Calculations on Cu3TiTe2 [R-3m] with HSE06+D3 yield a volume of 17.7 Å³ per atom.

Calculations on YBiTeS2 [R3m] with r2SCAN+rVV10 yield a volume of 28.0 Å³ per atom.

Calculations on SrPtSi3 [I4mm, tetragonal] with r²SCAN yield a volume of 18.5 Å³ per atom.

Calculations on Ti3PdPt2Sn3 [Imm2, orthorhombic] with r²SCAN yield a volume of 19.7 Å³ per atom.

With r2SCAN+rVV10, we obtain for LaPtSi [P4/nmm, tetragonal] a volume of 21.1 Å³ per atom.

Calculations on Hf3Zr2BeSb3 [P63/mcm, hexagonal] with r2SCAN+rVV10 yield a volume of 19.8 Å³ per atom.

With r2SCAN+rVV10, we obtain for Na6BiH2Cl [Pmn21, orthorhombic] a volume of 20.6 Å³ per atom.

Calculations on YTa3Ru2 [P4/mmm] with r²SCAN yield a volume of 17.7 Å³ per atom.

Calculations on Cu3Co4O12 [Im-3, cubic] with GGA-PBE yield a volume of 9.4 Å³ per atom.

Calculations on TlTaSe3 [P63mc, hexagonal] with r2SCAN+rVV10 yield a volume of 26.8 Å³ per atom.

Calculations on Li2BaSi [Pmmn] with GGA-PBE yield a volume of 24.7 Å³ per atom. Experimentally, Li2BaSi (Pmmn) has a volume of 25.00 Å³/atom (diffraction).

Calculations on TiW3 [Fm-3m] with GGA-PBE yield a volume of 16.0 Å³ per atom.

With r²SCAN, we obtain for Fe5B2 [Cmmm, orthorhombic] a volume of 9.7 Å³ per atom.

With r²SCAN, we obtain for Fe4CoIr3 [Im-3m, cubic] a volume of 13.2 Å³ per atom.

Calculations on Ca2CoRuO6 [P21/c] with r²SCAN yield a volume of 10.7 Å³ per atom.

With r²SCAN, we obtain for UNb2B4 [Immm, orthorhombic] a volume of 11.8 Å³ per atom.

With r²SCAN, we obtain for Ho3InNF [P4/mmm, tetragonal] a volume of 19.6 Å³ per atom.

With r²SCAN, we obtain for Nb2FeSi2 [C2/m, monoclinic] a volume of 14.3 Å³ per atom.

With rVV10, we obtain for brucite MDH [P-3m1, trigonal] a volume of 8.2 Å³ per atom. In experiments on Mg(OH)2 (P-3m1), the volume is 8.20 Å³/atom (diffraction).

Calculations on rhombohedral lithium metaniobate [R3c, rhombohedral] with HSE yield a volume of 10.5 Å³ per atom. In experiments on it, the volume is 10.61 Å³/atom (293 K, diffraction).

With GGA-PBE, we obtain for InCl (indium monochloride) [Pnma, orthorhombic] a volume of 31.4 Å³ per atom. When InCl (P213) is measured, the volume is 29.56 Å³/atom (diffraction).

With r²SCAN, we obtain for ReOs8Ir [R3m, rhombohedral] a volume of 14.1 Å³ per atom.

With r2SCAN+rVV10, we obtain for K2NiCl6 [Fm-3m] a volume of 23.5 Å³ per atom.

With r2SCAN+U, we obtain for Li2CoInO4 [C2/m] a volume of 9.4 Å³ per atom.